ordered In$_{0.5}$Ga$_{0.25}$Al$_{0.25}$N (P-42m) by B3PW91 → calculated widest gap near the Fermi level 2.229 eV, calculated gap between filled and empty levels 2.229 eV
KAuCdS$_{2}$ (P2/c), Se$_{\mathrm{S}}$, 1 out of 12 by r2SCAN+D3(BJ)-ATM → calculated widest gap near the Fermi level 2.380 eV, calculated gap between filled and empty levels 2.380 eV
KNbO3 (Pm), As substituting for Nb, 1 in 6 by HSE06 → calculated widest gap near the Fermi level 3.344 eV, calculated gap between filled and empty levels 3.344 eV
rubidium lanthanum tungstate (RbLaW$_{2}$O$_{8}$) (C2/m) by r2SCAN → calculated widest gap near the Fermi level 4.112 eV, calculated gap between filled and empty levels 4.112 eV
Sr3CaHf4O12 (Pm), Ti substituting for Hf (site 2 of 2), 1 in 8 by r2SCANh → calculated widest gap near the Fermi level 4.568 eV, calculated gap between filled and empty levels 4.568 eV
ordered Cu$_{2}$ZnSiTe$_{0.5}$Se$_{3.5}$ (P1), dopants far apart by r2SCANh → calculated widest gap near the Fermi level 1.580 eV, calculated gap between filled and empty levels 1.580 eV
Al$_{2}$BP$_{2}$As (P3m1), Pb$_{\mathrm{Al}}$ (site 4 of 4), 1 out of 16 by r2SCAN → calculated widest gap near the Fermi level 0.580 eV, calculated gap between filled and empty levels 0.000 eV
RaMn$_{2}$O$_{3}$ (C2/m), neutral V$_{\mathrm{Mn}}$, 36 atoms per supercell by r2SCAN → calculated widest gap near the Fermi level 0.833 eV, calculated gap between filled and empty levels 0.833 eV
Pb2CdSnSe4 (R-3m), neutral Se vacancy (next to 3 Cd and 3 Pb), 32-atom cell by HSE06 → calculated widest gap near the Fermi level 0.246 eV, calculated gap between filled and empty levels 0.147 eV
tantalum pentoxide (Ta$_{2}$O$_{5}$) (Pmmn), Ge$_{\mathrm{O}}$ (site 1 of 3), x_Ge = 5% by HSE06 → calculated widest gap near the Fermi level 1.491 eV, calculated gap between filled and empty levels 1.251 eV [measured: undoped Ta2O5 (phase not stated): band gap = 4.0 eV (approximate)]
Pb3Mn3P2TeO14 (P321), Si substituting for P, 1 in 4 by DD-r2SCANH (remark: not the ground state) → calculated widest gap near the Fermi level 3.771 eV, calculated gap between filled and empty levels 3.771 eV, net spin moment of the cell 29 μB, largest spin moment on one atom 4.344 μB
NaAuPbTe$_{2}$ (P-1), Ag$_{\mathrm{Pb}}$, 1 out of 6 by HSE06 → calculated widest gap near the Fermi level 1.648 eV, calculated gap between filled and empty levels 0.000 eV
CoS$_{26}$ (P1) by HSE06 → calculated widest gap near the Fermi level 1.305 eV, calculated gap between filled and empty levels 1.305 eV, largest spin moment on one atom 1.364 μB
silicon arsenide (SiAs), neutral V$_{\mathrm{Si}}$ (site 2 of 3) in a sheet, 36 atoms per supercell by HISS+SOC → calculated widest gap near the Fermi level 1.090 eV, calculated gap between filled and empty levels 0.895 eV
FrCu3S2 (P-3m1), neutral Cu interstitial, 36-atom cell by DSH → calculated widest gap near the Fermi level 2.026 eV, net spin moment of the cell 1 μB, largest spin moment on one atom 0.180 μB
orthorhombic strontium hafnate (Pnma), Mg$_{\mathrm{Hf}}$, 1 out of 8 by DD-r2SCANH → calculated widest gap near the Fermi level 4.773 eV, calculated gap between filled and empty levels 1.452 eV, net spin moment of the cell 2 μB, largest spin moment on one atom 0.700 μB [measured: SrHfO3 (Pnma): band gap = 6.1 eV (film, spectroscopic ellipsometry)]
ordered Mg$_{2}$Si$_{0.25}$Ge$_{0.75}$ (Pm-3m) by HSE06 → calculated widest gap near the Fermi level 0.486 eV, calculated gap between filled and empty levels 0.486 eV
Zn$_{2}$HfO$_{4}$ (Imma) by DD-r2SCANH → calculated widest gap near the Fermi level 4.788 eV, calculated gap between filled and empty levels 4.788 eV
HfS2 (I41/amd), P substituting for S, 1 in 16 by HSE06 (remark: doubtful: a missing or small moment may come from starting with too little spin, or none) → calculated widest gap near the Fermi level 0.704 eV, calculated gap between filled and empty levels 0.000 eV, net spin moment of the cell 0.000 μB, largest spin moment on one atom 0.000 μB [measured: undoped HfS2 (C6): band gap = 1.96 eV (indirect)]
wurtzite MgTe (P63mc) by DD-PBE0 → calculated widest gap near the Fermi level 3.726 eV, calculated gap between filled and empty levels 3.726 eV [measured: band gap = 3.49 eV (β, wurtzite, direct)]
CsGaSe$_{2}$ (C2/c), Cl$_{\mathrm{Se}}$, 1 out of 16 by r2SCAN+rVV10 → calculated widest gap near the Fermi level 1.243 eV, calculated gap between filled and empty levels 1.007 eV
manganese hexafluorotitanate (MnTiF$_{6}$) (Fm-3m) by HSE06 → calculated widest gap near the Fermi level 3.627 eV, calculated gap between filled and empty levels 3.627 eV, largest spin moment on one atom 4.648 μB
Rb$_{2}$N$_{3}$I (P4/mbm) by WC → calculated widest gap near the Fermi level 4.018 eV, calculated gap between filled and empty levels 4.018 eV
strontium orthostannate (Sr$_{2}$SnO$_{4}$) (P4$_{2}$/ncm), P$_{\mathrm{O}}$ (site 1 of 3), 1 out of 16 by HSE06 → calculated widest gap near the Fermi level 1.439 eV, calculated gap between filled and empty levels 0.154 eV, net spin moment of the cell 1 μB, largest spin moment on one atom 0.489 μB [measured: undoped Sr2SnO4 (Cmce): optical gap = 4.6 eV (roughly, at an unstated temperature, by optical absorption)]
magnesium ferrite (MgFe$_{2}$O$_{4}$) (P2/m) by HSE06 → calculated widest gap near the Fermi level 4.176 eV, calculated gap between filled and empty levels 4.176 eV, largest spin moment on one atom 3.803 μB [measured: MgFe2O4 (spinel, Fd-3m): ordered moment = 2.48 μB (for Fe, Fe3+ on octahedral B site, 14 mol% Mg on A sites, neutron diffraction)]
ordered In$_{0.25}$Ga$_{0.75}$Se (Pmm2), neutral V$_{\mathrm{Se}}$ (site 1 of 4), 32 atoms per supercell by HSE06+D3(BJ) → calculated widest gap near the Fermi level 1.034 eV, calculated gap between filled and empty levels 1.034 eV
BaZn$_{2}$O$_{3}$ (Immm), In$_{\mathrm{Zn}}$, x_In = 5.56% by HSE06 → calculated widest gap near the Fermi level 2.797 eV, calculated gap between filled and empty levels 0.000 eV
wurtzstannite copper zinc germanium sulfide by HISS → calculated widest gap near the Fermi level 2.304 eV, calculated gap between filled and empty levels 2.304 eV [measured: band gap = 2.0 eV (orthorhombic)]
SrYAgSe$_{3}$ (C2/m) by N12-SX → calculated widest gap near the Fermi level 1.529 eV, calculated gap between filled and empty levels 1.529 eV
germanium disulfide (GeS$_{2}$) (I-42d), Ir$_{\mathrm{Ge}}$, x_Ir = 10% by r2SCAN+D3(BJ)-ATM → calculated widest gap near the Fermi level 0.459 eV, calculated gap between filled and empty levels 0.000 eV [measured: undoped GeS2 (phase not stated): band gap = 3.4 eV]
titanium trisulfide (TiS$_{3}$), two-dimensional crystal by HSE12s → calculated widest gap near the Fermi level 1.132 eV, calculated gap between filled and empty levels 1.132 eV
rhombohedral scandium fluoride (R-3c), neutral H$_{\mathrm{i}}$, 32 atoms per supercell by r2SCAN → calculated widest gap near the Fermi level 4.854 eV, calculated gap between filled and empty levels 4.854 eV